{"compound": "MgZnMo2P4", "space_group": "P-3m1", "method": "MACE-MPA-0 (machine-learned potential)", "Hill shear modulus [GPa]": 44.18, "Young's modulus (Voigt–Reuss–Hill average) [GPa]": 113.9, "elastic stiffness coefficient c11 [GPa]": 137.4, "elastic stiffness coefficient c12 [GPa]": 48.12, "elastic stiffness coefficient c13 [GPa]": 72.77, "elastic stiffness coefficient c33 [GPa]": 154.0}
{"compound": "ErAlH6", "space_group": "R-3m", "method": "SevenNet-l3i5 (machine-learned potential)", "cell volume per atom [A^3/atom]": 8.4}
{"compound": "strontium lead tin oxide (Sr2PbSnO)", "space_group": "No. 123", "method": "SOGGA11-X", "cell volume per atom [A^3/atom]": 26.6}
{"compound": "C5H10N2NiO8", "space_group": "P-1", "method": "r2SCAN+rVV10", "maximum first-shell bond length around nickel [Å]": 2.097}
{"compound": "Li4Sr4As3P", "space_group": "No. 6", "method": "mBJ", "CBM effective mass [m_e]": 0.51}
{"compound": "Mg2CdGeS4", "space_group": "No. 8", "system": "(001) biaxial strain, ε = +2%", "method": "r2SCAN+rVV10", "cell volume per atom [A^3/atom]": 19.4}
{"compound": "tetrataenite (NiFe)", "system": "under +3.38% shear between [001] and [100]", "method": "SCAN+rVV10", "magnetic moment [μB per atom]": 1.74, "observed": "unstrained Fe0.5Ni0.5 (alloy, Fm-3m): saturation moment per atom 1.65 μB (magnetisation)"}
{"compound": "Co4IrAl5", "space_group": "P4/mmm", "method": "MS-B86bl", "remark": "doubtful: the cells may be in different spin or electronic states, so their differences needn't come from the stated change", "density of states N(E) averaged over approximately EF ± 0.2 eV [states/eV per atom]": 0.291}
{"compound": "strontium rhodium oxide (SrRhO3)", "space_group": "No. 194", "method": "TPSS", "computed energy gap [eV]": 0.00}
{"compound": "AgAl3As2Se2", "space_group": "P-4m2", "method": "WC", "orientationally averaged effective hole mass (harmonic average) [m_e]": 0.307}
{"compound": "Ta3N5", "space_group": "Cmcm", "system": "+4.5% shear strain between [001] and [010]", "method": "PBEsol", "remark": "doubtful", "orientationally averaged effective hole mass (harmonic average) [m_e]": 0.550}
{"compound": "titanium telluride (Ti2Te3)", "space_group": "No. 148", "system": "(10-10) biaxial strain, ε = -1.5%", "method": "PBEsol", "cell volume per atom [A^3/atom]": 23.4}
{"compound": "strontium ruthenium oxide (SrRu2O6)", "space_group": "No. 193", "method": "SCAN", "cell volume per atom [A^3/atom]": 13.6}
{"compound": "Sc-Pt-In compound ScPt5In2", "space_group": "No. 139", "system": "(001) biaxial strain, ε = -0.75%", "method": "r2SCAN-L", "computed energy gap [eV]": 0.00}
{"compound": "Fe-Au compound FeAu", "space_group": "No. 166", "method": "r²SCAN", "cell volume per atom [A^3/atom]": 15.1}
{"compound": "Mn4P2O9", "space_group": "Pnma", "method": "MACE-MPA-0 (machine-learned potential)", "Hill shear modulus [GPa]": 30.28, "Young's modulus (Voigt–Reuss–Hill average) [GPa]": 80.00, "Poisson's ratio (Voigt–Reuss–Hill average)": 0.321, "speed of sound (longitudinal, polycrystalline) [km/s]": 5.730, "polycrystalline shear wave velocity [km/s]": 2.942, "elastic Debye temperature θD [K]": 412.3}